rSCAN gives Hf6NiGa2 in P-62m, #189 a density of states N(E) averaged over approximately EF ± 0.2 eV of 0.941 states/eV per atom.
PBEsol predicts that Ti3Pt4Bi4 in I-42m, #121 (remark: doubtful: the gap is so narrow that the bands may be inverted) has a conduction-band effective mass of 0.38 mₑ.
r²SCAN gives LaScAl2O6 in P4/mmm (at 3 GPa) a relative change in volume ΔV/V0 of -1.328 %.
optPBE-vdW predicts that MnGa2 in P4/mmm, #123 has a ΔHf of -0.15 eV/atom.
r²SCAN predicts that Cu2SO4 (cuprous sulfate) in P2/c, #13 has an orientationally averaged effective hole mass (harmonic average) of 1.778 mₑ.
r²SCAN gives LiLuCl4 in I41/a, #88 a lowest photon energy hν with α ≥ 10 μm⁻¹ of 5.660 eV, a 589 nm reflectivity of 9.954 %, a 589 nm refractive index of 1.922, an extinction coefficient at 589 nm of 0.000, a 193 nm refractive index of 2.638 and an extinction coefficient at 193 nm of 0.434.
r2SCAN-L gives NbRu4Al3 in P4/mmm a calculated band-gap energy of 0.00 eV.
N12 gives BaCF in C2/m a lowest ω_opt(Γ) (< 0 if imaginary) of 54.44 cm⁻¹.
HSE06 predicts that BeZnSe2 in Cc has a calculated band-gap energy of 3.52 eV.
OFR2 gives AgMnSe2 in R3m, #160 a density of states N(E) averaged over approximately EF ± 0.2 eV of 0.358 states/eV per atom, an average electron speed at the Fermi level of 3.718 10⁵ m/s, a near-EF spin polarization of 94.36 % and a maximum site-projected spin moment of 3.787 μ_B.
MACE-MPA-0+D3(BJ) (machine-learned potential) gives YLuZn2P2O2 in P2/m, #10 a ΔHf of -1.98 eV/atom.
PBEsol gives SrCaIr3Rh in R-3m, #166 (R-3m order with 75% unlike pairs) a density of states N(E) averaged over approximately EF ± 0.4 eV of 0.992 states/eV per atom and an energy per atom referenced to the R3m atomic arrangement of -1.270 meV/atom.
SevenNet-0 (machine-learned potential) gives Mn3Fe2Co2 in R3m, #160 a ΔHf of -0.01 eV/atom.
r²SCAN predicts that Np (neptunium) in P4/nmm, #129 (+1% biaxial strain in the (001) plane) has an out-of-plane strain normal to (001) of -0.859 %.
rigid-ion Morse (force field) predicts that Mg6TiO8 in Fm-3m, #225 has a K0 of 141 GPa.
r²SCAN gives SrCu2O3 in Pmmn, #59 a density of states N(E) averaged over approximately EF ± 0.4 eV of 0.297 states/eV per atom.
BEEF-vdW predicts that Rh4AuMg3 in I4/mmm, #139 (remark: doubtful: it includes the strain energy of another functional's geometry) has an energy per atom referenced to the P4/mmm atomic arrangement of -21.50 meV/atom.
HSE06 gives CdNi2Br6 in P-31m, #162 a calculated band-gap energy of 3.51 eV.
rev-vdW-DF2 gives CuAlOSe in P4/nmm (at 0.5 GPa) an atomic volume of 13.7 Å3/atom.
PBEsol gives Al (aluminium) in Ia-3, #206 a ρ_calc of 1.938 g/cm3, a mean nearest-neighbour (NN) spacing of 2.538 angstrom, an a-axis lattice constant of 7.179 angstrom and a ⟨d⟩ from the Al site to its 4 NNs of 2.676 angstrom. In experiments on Al (phase not stated), the density is 2.7 g/cm³ (4.2 K, 99.7% purity).
LDA gives SiSeS in Pm, #6 (remark: doubtful: it includes the strain energy of another functional's geometry) a ΔHf of -0.52 eV/atom.
HSE06 predicts that a sheet of Sn2PtS6 has a calculated smallest valence-to-conduction band gap at the same k-point of 2.858 eV.
HSE06 gives ordered W0.75Mo0.25O3 in I4mm, #107 (-2.4% uniaxial strain along [100]) a calculated band-gap energy of 1.48 eV.
rVV10 gives C20H16Br4FeS8Se8 in P-1, #2 (-1% uniaxial strain along [010]) a distance from H to its farthest first-shell neighbor of 1.100 angstrom.
rVV10 predicts that C9H6FNO3Te in P-1, #2 (remark: doubtful) has an orientationally averaged effective hole mass (harmonic average) of 2.630 mₑ.
PBEsol+D3(BJ) predicts that C20H14S2 in P21/c, #14 has a calculated band-gap energy of 1.20 eV.
PBEsol gives La6SbPO6 in Cm an atomic volume of 20.8 Å3/atom.
r²SCAN gives PtSi (platinum monosilicide) in Pmmn, #59 an atomic volume of 15.0 Å3/atom. Measurements on PtSi (Pnma) find a volume of 14.95 Å³/atom (diffraction).
MACE-MPA-0 (machine-learned potential) gives Cu5Al4 in I4/mmm, #139 (-1% uniaxial strain along [100]) an atomic volume of 13.3 Å3/atom.
PET-OMat-S (machine-learned potential) predicts that Zn2Hg2SSe3 in R3m has an isotropic shear modulus μ (Hill approximation) of 18.70 GPa, an E_VRH of 49.77 GPa, a c11 of 76.72 GPa, a c12 of 33.92 GPa, a c13 of 32.24 GPa and a c33 of 91.81 GPa.
r²SCAN gives Ta5WRu4 in P4/mmm, #123 a ρ_calc of 15.55 g/cm3, a mean nearest-neighbour (NN) spacing of 2.733 angstrom, an a-axis lattice constant of 3.196 angstrom, a c lattice constant of 15.61 angstrom and a ⟨d⟩ from the Ta site to its 8 NNs of 2.747 angstrom.
SevenNet-l3i5 (machine-learned potential) gives Ba3Mn2O7 in Imm2 (remark: doubtful) a lowest ω_opt(Γ) (< 0 if imaginary) of 69.84 cm⁻¹.